With GGA-PBEsol, we obtain for monoclinic Cu2CdSiSeTe3 (Cm) a V/N of 25.9 Å³ per atom. Calculations on trigonal Ti6Ga2O (P-3m1) with r²SCAN yield a V/N of 14.7 Å³ per atom. With PET-OMAD-S (machine-learned potential), we obtain for NbMo3 (P4/mmm) a V/N of 15.8 Å³ per atom. With r²SCAN, we obtain for orthorhombic ruthenium disulfide (Pnnm) a V/N of 15.4 Å³ per atom. Measurements on RuS2 (Pa-3) find a volume of 14.72 Å³/atom (diffraction). Calculations on monoclinic In3Ga2P2Sb3 (C2) (ε_biax = +0.8% in the (010) plane) with HISS yield a V/N of 28.2 Å³ per atom. Calculations on hexagonal Ni2PdSn (P63/mmc) with HSE yield a V/N of 14.3 Å³ per atom. Calculations on tetragonal Zr2CuZn (P4/mmm) with HSE12s yield a V/N of 18.1 Å³ per atom. With r²SCAN, we obtain for CaZnGe (P4/nmm) a V/N of 21.0 Å³ per atom. With PET-MAD-S 1.6 (machine-learned potential), we obtain for orthorhombic CaCdSi (Cmcm) a V/N of 23.7 Å³ per atom. Calculations on monoclinic CuCdGaS3 (Cm) (ε_biax = -3% in the (001) plane) with PET-OMAD-S (machine-learned potential) yield a V/N of 19.7 Å³ per atom. Calculations on rhombohedral CsRb2BiF6 (R3) with r²SCAN yield a V/N of 23.3 Å³ per atom. With DFT-LDA, we obtain for orthorhombic Al2In2N2PAs (Pmm2) a V/N of 17.3 Å³ per atom. Calculations on orthorhombic Ru4NiPdAl4 (Amm2) (-1.5% axial strain in the [001] direction) with HSE yield a V/N of 13.1 Å³ per atom. With vdW-DF3-opt2, we obtain for rhombohedral potassium azide (R-3m) a V/N of 19.6 Å³ per atom. Measurements on KN3 (I4/mcm) find a volume of 16.62 Å³/atom (diffraction). With GGA-PBEsol, we obtain for monoclinic Pb3SnSe4 (C2/m) a V/N of 27.8 Å³ per atom. Calculations on RhPd5 (P4/mmm) (-3% biaxial strain in the (100) plane) with PET-OMat-S (machine-learned potential) yield a V/N of 14.7 Å³ per atom.